Simulation summary

PBEsol predicts that ZrW2 in P63/mmc has an average volume per atom of 18.2 Å³ per atom. When ZrW2 (Fd-3m) is measured, the volume is 18.51 Å³/atom (diffraction).